PBE run on L12 In3Y, -3% (001) biaxial strain finished: mean atomic volume = 24.0 Å3/atom; vs experiment: unstrained In3Y (Pm-3m): volume = 24.33 Å³/atom (diffraction)
PBEsol run on zinc-blende carborundum, uniaxially strained by +2% along [001], zero transverse strain finished: E_strained − E_unstrained = 4.809 meV/atom, tension-positive uniaxial stress = 7.718 GPa
GFN1-xTB (tight binding) run on cubic BAs in F-43m, +1% biaxial strain in the (001) plane finished: theoretical bandgap energy = 1.11 eV; vs experiment: unstrained BAs (cubic, F-43m): band gap = 1.81 eV
GW (G₀W₀@PBE) run on rock-salt barium sulphide, -1% (001) biaxial strain finished: theoretical bandgap energy = 3.51 eV; vs experiment: unstrained BaS (NaCl type, Fm-3m): band gap = 3.81 eV (single crystal, 2 K, indirect, X conduction band to Gamma valence band)
PBEsol run on vanadium metal (V) in Im-3m finished: DOS near EF (about ±0.2 eV) = 1.708 states/eV per atom, Fermi-surface average of vF = 4.102 10⁵ m/s, unscreened plasma energy averaged over polarisation directions = 8.424 eV, direction-averaged ρλ = 3.374 10⁻¹⁶ Ω m²; vs experiment: plasma energy = 4.92 eV (from infrared Drude fit, optical)
PBEsol run on W2TaTi in P4mm finished: mass per unit volume = 15.33 g/cm^3, average distance from each atom to its closest neighbor = 2.732 Å, lattice parameter a = 3.159 Å, c-axis length = 6.473 Å, W-site bond distance averaged over the first neighbor shell = 2.856 Å
r²SCAN run on AlSrSi in P-6m2 finished: E_f = -0.47 eV/atom
LDA run on Ga2AlSb3 in P3m1 finished: theoretical direct band gap = 0.353 eV
PBEsol run on rock-salt strontium monoselenide in Fm-3m finished: mean atomic volume = 29.7 Å3/atom; vs experiment: volume = 30.23 Å³/atom (diffraction)
PET-OMAD-S (machine-learned potential) run on CsCl-type CuY finished: modulus of rigidity (Hill average) = 33.67 GPa, E_Hill = 87.44 GPa, C11 = 111.8 GPa, C12 = 52.61 GPa, C44 = 36.67 GPa, Poisson's ratio (Hill) = 0.299; vs experiment: C11 = 113.4 GPa (300 K, experiment quoted from Morris et al. 2004), C12 = 47.7 GPa, C44 = 32.3 GPa (300 K, experiment quoted from Morris et al. 2004), Poisson's ratio = 0.3 (from measured elastic constants)
PBE0@PBE run on brucite (MgH2O2), strained +3.6% in shear between [11-20] and [1-100] finished: theoretical direct band gap = 7.210 eV
PBEsol run on bcc barium metal, uniaxial strain ∥ [111]: +1.2% finished: electrical resistivity at 300 K = 30.5 micro-ohm cm; vs experiment: unstrained Ba (Im-3m): resistivity = 34 μΩ cm (298 K)
HSE06@PBE run on wurtzite CdS in P63mc finished: theoretical bandgap energy = 2.12 eV; vs experiment: band gap = 2.4 eV (greenockite)
PET-OMAD-S (machine-learned potential) run on cubic Laves phase Au2Na finished: polycrystalline longitudinal elastic wave velocity vl = 3.237 km/s, vt (polycrystal) = 1.593 km/s, Debye characteristic temperature from elastic data = 197.0 K
r²SCAN run on hcp Rb in P63/mmc (remark: doubtful) finished: Fermi-surface average of vF = 7.548 10⁵ m/s
PET-MAD-S 1.6 (machine-learned potential) run on ordered Sc0.5In0.5N in P-4m2, -1% (001) biaxial strain finished: E_strained − E_unstrained = 1.283 meV/atom, average in-plane stress (tensile positive) = -1.380 GPa
PET-OMAD-S (machine-learned potential) run on NaMg5 in P-62m finished: E_f = 0.05 eV/atom
PET-MAD-S 1.6 (machine-learned potential) run on rock-salt hafnium monocarbide finished: mean atomic volume = 12.5 Å3/atom
PBE run on ordered LiI0.25Cl0.75 in Pm-3m (remark: doubtful: the cell and its end members may not have kept one structure) finished: ΔH_mix relative to LiCl (Fm-3m) and LiI (Fm-3m) = 65.41 meV/atom
LDA run on Nb2TiN3 in P-6m2, at the lattice parameters of TiW2N3 finished: theoretical bandgap energy = 0.00 eV
PBEsol run on Al2GaP3 in I-4m2 (remark: doubtful) finished: electron band mass = 0.33 m_0
PBE run on TiGa2 in I4/mmm finished: E_f = -0.21 eV/atom
r²SCAN run on B1 yttrium monoarsenide, ε_biax = -4.5% in the (001) plane, all other strains zero finished: electrical resistivity at 300 K = 20.3 micro-ohm cm
GW (G₀W₀@PBE) run on rock-salt sodium fluoride in Fm-3m, under 3 GPa finished: theoretical direct band gap = 11.06 eV; vs experiment: NaF (Fm-3m) at ambient pressure: band gap = 11.5 eV